Calculated properties

crystal & symmetry & system & lab value & theory & remark & atomic volume [A^3/atom] \\
\hline
RhCu2Al6 & C2/m & at 10 GPa & - & PBE & - & 15 \\
cubic Ag$_{3}$CdNiSe$_{4}$ & P$\bar{4}$3m, #215 & uniaxial strain ε = +0.5% along [001] & - & PBE & - & 25 \\
cubic BeNi & Pm$\bar{3}$m, #221 & - & - & PBEsol & - & 9 \\
tetragonal PbTiO3 & P4mm & +1.5% biaxial strain in the (001) plane & unstrained PbTiO3 (P4mm): volume 12.62 Å³/atom (298 K, diffraction) & PBE & doubtful: it relaxed to a cell whose proportions differ from the given one's by over 8% & 14 \\
cubic Cu$_{4}$OS & P$\bar{4}$3m, #215 & uniaxial strain ε = +1% along [111] & - & PET-OMAD-S+D3(BJ) (machine-learned potential) & - & 15 \\
Cs2TiF6 & P-3m1 & -1.5% biaxial strain in the (0001) plane & unstrained Cs2TiF6 (P-3m1): volume 18.59 Å³/atom (295 K, diffraction) & PET-OMat-S+D3(BJ) (machine-learned potential) & - & 19 \\
tetragonal ThBi$_{2}$ & P4/nmm, #129 & - & volume 31.27 Å³/atom (diffraction) & PET-OMat-S (machine-learned potential) & - & 33 \\
tetragonal silver(II) oxide & P4$_{2}$/mmc, #131 & +1.5% isotropic strain within the (001) plane & unstrained AgO (C2/c): volume 13.31 Å³/atom (diffraction) & LDA & - & 14 \\
monoclinic magnesium metavanadate & C2/m, #12 & under an applied pressure of 4 GPa & MgV2O6 (C2/m) at ambient pressure: volume 11.28 Å³/atom (diffraction) & vdW-DF & - & 11 \\
hexagonal WMoSe$_{4}$ & P$\bar{6}$m2, #187 & +3.6% isotropic strain within the (0001) plane & - & r²SCAN+rVV10 & - & 22 \\
Cd3SeTe2 & C222 & - & - & PET-OMat-S (machine-learned potential) & - & 30 \\
monoclinic Ge$_{3}$Si$_{3}$N$_{8}$ & Cc, #9 & under an applied pressure of 5 GPa & - & PBE & - & 11 \\
tetragonal vanadium pentoxide & I4/mmm, #139 & - & V2O5 (Pmmn): volume 12.91 Å³/atom (diffraction) & PBE & - & 16 \\
tetragonal SiGa & I$\bar{4}$m2, #119 & - & - & SCAN & - & 17 \\
tetragonal CrFeZn$_{2}$ & P4/mmm, #123 & - & - & PBEsol & not the ground state & 13 \\
orthorhombic tungsten trioxide & Cmcm, #63 & - & WO3 (P21/c): volume 13.22 Å³/atom (diffraction) & CHGNet 0.3.0+D3(BJ) (machine-learned potential) & - & 16 \\
SrTiO3 & R3m & - & SrTiO3 (Pm-3m): volume 11.85 Å³/atom (diffraction) & BLYP & - & 13 \\
orthorhombic Cs$_{4}$TlVP$_{4}$ & I222, #23 & - & - & SevenNet-0 (machine-learned potential) & - & 37 \\
monoclinic Bi$_{2}$Sb$_{2}$Se$_{3}$Te$_{3}$ & Cm, #8 & +1.5% isotropic strain within the (001) plane & - & PBE+D3(BJ) & - & 30 \\
Si3Ge5 & P-43m & -1% biaxial strain in the (001) plane & - & Tersoff (force field) & - & 21 \\
tetragonal ZrHfO$_{4}$ & P$\bar{4}$m2, #115 & under an applied pressure of 9 GPa & - & PBE & - & 11 \\
MgZnAl4O8 & F-43m & +1.5% biaxial strain in the (111) plane & - & rigid-ion Morse (force field) & - & 10 \\
orthorhombic Rb$_{2}$MnTe$_{2}$ & Ibam, #72 & -1.5% isotropic strain within the (001) plane & unstrained Rb2MnTe2 (Ibam): volume 39.08 Å³/atom (diffraction) & PBEsol & - & 37 \\
monoclinic InAlNSb & Cm, #8 & -1% isotropic strain within the (010) plane & - & PBEsol & - & 19 \\
monoclinic Nb$_{2}$AsP & Pc, #7 & uniaxial strain ε = -1.5% along [100] & - & PBEsol & - & 16 \\
TiRuP & P-62m & at 2 GPa & - & PBEsol & - & 13 \\
galena (lead sulfide) & Fm$\bar{3}$m, #225 & - & volume 26.06 Å³/atom (250 K, diffraction) & r²SCAN+rVV10 & - & 26 \\
trigonal V$_{2}$Mo$_{4}$InO$_{17}$ & P$\bar{3}$m1, #164 & - & - & PBE+U & - & 16 \\
B2 AgMg & Pm-3m & - & volume 18.16 Å³/atom (diffraction) & rSCAN & - & 18 \\
PtNiGeSi & Pmn21 & - & - & PBE & - & 15 \\
rock salt zirconium carbide & - & - & volume 12.98 Å³/atom (298 K, diffraction) & LDA & - & 13 \\
InGaO3 & R-3 & -0.8% biaxial strain in the (0001) plane & unstrained InGaO3 (P63/mmc): volume 11.42 Å³/atom (diffraction) & MACE-MPA-0 (machine-learned potential) & - & 11 \\